DFT results

compound & symmetry & system & theory & calculated energy band gap [eV] & experiment \\
\hline
CoFe & - & thin (110)-oriented layer, about 8 Å thick, with Ni for the outermost Co & DFT (PBEsol) & 0.00 & - \\
Pb2SnGeS4 & Pm & - & HSE06@PBE & 1.25 & - \\
PtSiTi & F-43m, no. 216 & (110) surface, 4.2 Å film & DFT (PBE) & 0.00 & - \\
GaLiS2 & P3m1, no. 156 & (11-20) surface, 7.6 Å film & PBE0@PBE & 3.86 & GaLiS2 (Pna21): optical gap = 4.02 eV (at 80 K, from a Tauc plot of absorption, on a single crystal) \\